HoMn6Ge6 in P6/mmm; DFT (r2SCAN); cell volume per atom: 14.5 Å³/atom
GeNbSbO$_6$ in P3, #143; r2SCAN+rVV10; cell volume per atom: 13.0 Å³/atom
MoO(OH) in P2$_1$/m, #11; r2SCAN+U; cell volume per atom: 10.6 Å³/atom
TlIn3S3 in Pnnm; r2SCAN+rVV10; cell volume per atom: 25.6 Å³/atom
Bi4PtTe3 in R3m; r2SCAN+rVV10; cell volume per atom: 31.1 Å³/atom
yttrium copper carbide YCuC in P4$_2$/mmc, #131; MS2; cell volume per atom: 15.7 Å³/atom
sodium copper oxide Na$_4$Cu$_6$O$_5$ in P31c, #159; r2SCAN+U; cell volume per atom: 13.8 Å³/atom
rubidium potassium palladium phosphide RbKPdP$_2$ in Cmc2$_1$, #36; r2SCAN+rVV10; cell volume per atom: 23.6 Å³/atom
yttrium beryllium carbide YBeC$_5$ in Amm2, #38; DFT (r2SCAN); cell volume per atom: 10.2 Å³/atom
Co-Be compound CoBe$_6$ in R$\bar{3}$, #148; DFT (LDA); cell volume per atom: 7.8 Å³/atom
barium tantalum oxide Ba$_4$Ta$_6$O$_{19}$ in I23, #197; DFT (r2SCAN); cell volume per atom: 15.3 Å³/atom
YCo3O6 in Cmcm; DFT (r2SCAN); cell volume per atom: 10.7 Å³/atom
Na-Ca-Y-Ir compound NaCa$_3$Y$_4$Ir$_{16}$ in P$\bar{4}$3m, #215; DFT (r2SCAN); cell volume per atom: 17.7 Å³/atom
thallium bismuth oxide TlBiO$_2$ in Pm, #6; DFT (r2SCAN); cell volume per atom: 20.4 Å³/atom
lutetium bismuth sulfide LuBiS$_3$ in Pnma, #62; DFT (r2SCAN); cell volume per atom: 24.2 Å³/atom
vanadium monosulfide in P6$_3$/mmc, #194; DFT (r2SCAN); cell volume per atom: 15.7 Å³/atom; vs measured: volume = 14.21 Å³/atom (diffraction)
Ba$_2$Sr$_3$Rh$_2$Pd$_2$Ge$_4$H$_5$F in Imm2, #44; DFT-PBEsol; cell volume per atom: 18.5 Å³/atom
BiSbPo in P3m1; r2SCAN+rVV10; cell volume per atom: 34.5 Å³/atom
Bi$_2$SeS$_2$ in Pnma, #62; r2SCAN+rVV10; cell volume per atom: 26.6 Å³/atom
Ni5O8 in C2/m; r2SCAN+U; cell volume per atom: 9.5 Å³/atom
barium technetium oxide BaTcO$_3$ in Pm$\bar{3}$m, #221; DFT (r2SCAN); cell volume per atom: 13.1 Å³/atom
Sc$_2$NbMo$_2$C$_4$H in R$\bar{3}$m, #166; DFT-PBEsol; cell volume per atom: 10.9 Å³/atom
yttrium tantalum oxide YTa$_3$O$_6$ in P6$_3$22, #182; DFT (r2SCAN); cell volume per atom: 12.7 Å³/atom
magnesium aluminum telluride MgAl$_2$Te$_4$ in R$\bar{3}$m, #166; r2SCAN+rVV10; cell volume per atom: 30.9 Å³/atom
silver iridium oxide AgIr$_3$O$_8$ in Immm, #71; DFT (r2SCAN); cell volume per atom: 11.1 Å³/atom
AgGeSbO$_5$ in Pna2$_1$, #33; DFT (r2SCAN); cell volume per atom: 14.1 Å³/atom
Cs$_4$Zn$_2$SnGeTe$_8$ in F222, #22; r2SCAN+rVV10; cell volume per atom: 39.7 Å³/atom
NaCl-type strontium telluride; r2SCANh; cell volume per atom: 37.7 Å³/atom
rutile palladium dioxide; hybrid DFT (HSE06); cell volume per atom: 10.4 Å³/atom
WSbOF$_9$ in P4/n, #85; r2SCAN+rVV10; cell volume per atom: 13.2 Å³/atom
cesium nickel phosphide CsNi$_2$P$_2$ in I4/mmm, #139; DFT (r2SCAN); cell volume per atom: 21.0 Å³/atom
copper tin antimonide Cu$_6$SnSb in P$\bar{6}$m2, #187; DFT (r2SCAN); cell volume per atom: 14.3 Å³/atom